Sr2RuAlO6 (space group Fm-3m) / HSE06 (remark: not the ground state) / volume per atom 11.3 Å3/atom
ScSbS2 (space group C2/c) / LAK / theoretical E_gap 0.00 eV
CaTiO3 (space group R-3) / PET-OMAD-S (machine-learned potential) / arithmetic mean of the Voigt and Reuss shear moduli 61.72 GPa / modulus of elasticity (Hill average) 161.8 GPa / elastic stiffness constant C11 264.8 GPa / elastic stiffness constant C12 130.4 GPa / elastic stiffness constant C13 80.39 GPa / elastic stiffness constant C33 197.4 GPa; vs experimental value: CaTiO3 (Pnma): shear modulus = 106 GPa (ultrasonic interferometry)
TaAg (space group P4/mmm) / PET-OMat-S (machine-learned potential) / volume per atom 17.6 Å3/atom
SrZn2Y (space group Fm-3m) / r2SCAN / bulk resistivity at room temperature 37.2 μΩ-cm
NiPtAg2O4 (space group P2/m) / HSE06 / theoretical E_gap 1.88 eV
YGaN2 (space group R3m) / HSE06 / theoretical minimum direct energy gap 2.340 eV / hole eff. mass (directional harmonic avg.) 0.560 m_e
MgPbSn4Se5S (space group Pm) / PBEsol / mean nearest-neighbour (NN) distance of selenium for a coordination number of 6 2.964 Å / mean nearest-neighbour (NN) distance of sulfur for a coordination number of 6 2.886 Å